First-principles data

- MgAg2SiTeSe3 (Cm): GGA-PBEsol theoretical direct band gap 0.572 eV
- AuCu2Ag (P4/mmm): PET-OMat-S (machine-learned potential) lowest zone-center optical phonon frequency (negative if imaginary) 87.33 1/cm
- AuGaSe2 (P42/m): HSE theoretical Eg 3.4 eV
- Mg2YIn3 (Cmmm): GGA-PBEsol lattice parameter a 4.523 Å, unit-cell edge length b 13.81 Å, cell length c 4.411 Å, ρ 5.807 g/cm3, average nearest-neighbor distance ⟨dNN⟩ 3.123 Å
- NbRhPtPd (P4mm): HSE ΔEf -0.4 eV/atom
- Cs2InF5 (P4/mmm): GAM atomic volume 25 Å^3/atom
- CaHgAs (P6_3/mmc): GGA-PBEsol electronic DOS in a window of about ±0.2 eV centered on the Fermi energy 0.418 states/eV per atom
- monoclinic Ba2BiTaO6, -4.5% uniaxial strain along [010]: HSE theoretical Eg 3.2 eV [measured: Ba2BiTaO6 (R-3): band gap = 3.2 eV (film, 40 nm, optical absorption)]
- ordered Sn0.5Si2.5N4 (F-43m): DD-PBE0 theoretical direct band gap 5.039 eV
- TlInCl6 (C2), -2.4% biaxial strain in the (001) plane: r2SCAN+D3(BJ) atomic volume 26 Å^3/atom
- HfCr3C2N2 (C2/m): r²SCAN electronic DOS in a window of about ±0.2 eV centered on the Fermi energy 0.393 states/eV per atom
- Si2GeC3 (Cm), Cm order with 50% unlike pairs: HSE theoretical Eg 3.0 eV
- C10H14O4Pt (P-1), -1% biaxial strain in the (001) plane: rVV10 me* 2.55 m_0
- ScMn2 (Fd-3m), on the lattice of ScOs2: PBEsol+SOC electronic DOS in a window of about ±0.2 eV centered on the Fermi energy 1.594 states/eV per atom, highest spin moment of any atom 0.667 μ_B, maximum absolute m_orb over all atomic sites 0.016 μ_B
- LaPdCuGa (R3m): PET-OMat-S (machine-learned potential) G_VRH 26.66 GPa, Hill Young's modulus EH 71.43 GPa, C11 124.5 GPa, C12 58.59 GPa, C13 49.81 GPa, C33 105.9 GPa
- triclinic Ag2Mo2O7: HSE theoretical direct band gap 3.483 eV, Poisson's ratio νH in the Hill approximation 0.342, aggregate compressional wave velocity VP 2.866 km s⁻¹, transverse acoustic velocity vT in polycrystalline form 1.404 km s⁻¹, Debye temperature (elastic) 193.4 K [measured: smallest direct gap = 2.71 eV (diffuse reflectance)]
- SnGeSi2O8 (Pm), on the lattice of TiGeSi2O8: GW (G0W0@r2SCAN) theoretical direct band gap 5.647 eV
- Ni2SiO4 (Fd-3m), +2% biaxial strain in the (001) plane: r²SCAN ρ 5.224 g/cm3, average nearest-neighbor distance ⟨dNN⟩ 1.773 Å, min. Ni–1NN distance 2.039 Å, first-shell Ni bond distance (max.) 2.100 Å, out-of-plane strain normal to (001) -1.581 % [measured: unstrained Ni2SiO4 (spinel, Fd-3m): density = 5.35 g/cm³]
- Mg2Zn3SeSTe3 (C222_1): GGA-PBEsol me* 0.14 m_0
- MnPd2Al4 (R-3m), spins alternating (0001) planes: GGA-PBEsol ρ 6.019 g/cm3, average nearest-neighbor distance ⟨dNN⟩ 2.538 Å
- CuAuNiSn2 (P3m1): LDA electronic DOS in a window of about ±0.2 eV centered on the Fermi energy 0.338 states/eV per atom
- C6H18Cr2N12 (R-3), at 2 GPa: DD-RSH-CAM highest spin moment of any atom 3.028 μ_B
- SrRuFeO6 (P-31c), -4.5% biaxial strain in the (0001) plane, other dimensions held: mBEEF magnetic moment per atom 0.7 Bohr magnetons per atom
- CaAg6Sn2 (P4/mmm): r2SCAN+SOC electronic DOS in a window of about ±0.2 eV centered on the Fermi energy 0.239 states/eV per atom
- LiAlSiGeO6 (P2): evGW0@r2SCAN theoretical Eg 7.9 eV
- C18H12N2O2 (C2): HSE06+D3(BJ) theoretical direct band gap 3.779 eV
- In6AlP2Sb5 (R3m): GGA-PBEsol ΔEf -0.1 eV/atom
- Y3Co2In3 (P-62m): SevenNet-l3i5 (machine-learned potential) bulk modulus K 69 GPa
- SrCa3V2O8 (Amm2): r²SCAN electronic DOS in a window of about ±0.4 eV centered on the Fermi energy 0.249 states/eV per atom, spin polarisation near the Fermi level 93.71 %, highest spin moment of any atom 1.015 μ_B
- YSc2Ga2N5 (I4/mmm): r2SCAN+rVV10 (remark: doubtful: it includes the strain energy of another functional's geometry) ΔEf -1.3 eV/atom
- MgCr3VS8 (R3m): PET-OMat-S (machine-learned potential) atomic volume 19 Å^3/atom
- RuNiCu5Al (Pmm2): r²SCAN first-shell Al bond distance (max.) 2.611 Å